DFT results

With DFT (r2SCAN), we obtain for the (100) surface of Pd5AuGe (P4/mmm) (ending in half a plane of Pd2Au over Pd3Ge) an E_surf of 1.46 J/m².
Calculations on a (100) slab of IrTe₂ (iridium ditelluride) (C2/m, #12) (top layer Te, then Ir) with DFT (r2SCAN) yield a work function φ of 4.95 eV. Measurements on IrTe2 (P-3m1) find a work function of 5.3 eV (single crystal, (001) face, 298 K, photoemission secondary-electron edge).
Calculations on a random solid solution of Ca₀.₇₅Sr₀.₂₅Rh₂Ge₂ (I4/mmm, #139) with DFT (r2SCAN) yield an average nearest-neighbor distance d(Ca–Rh) of 3.34 Å, an average nearest-neighbor distance d(Ca–Ge) of 3.23 Å, an average nearest-neighbor distance d(Sr–Rh) of 3.37 Å and an average nearest-neighbor distance d(Sr–Ge) of 3.25 Å.
With hybrid DFT (HSE06), we obtain for a Se-on-S substitution next to interstitial H (Se_S–Hᵢ) in 2H-moly disulfide (P6₃/mmc, #194) a μ_spin(q = +1) of 0 μ_B, a μ_spin(q = 0) of 1 μ_B and a μ_spin(q = -1) of 0 μ_B.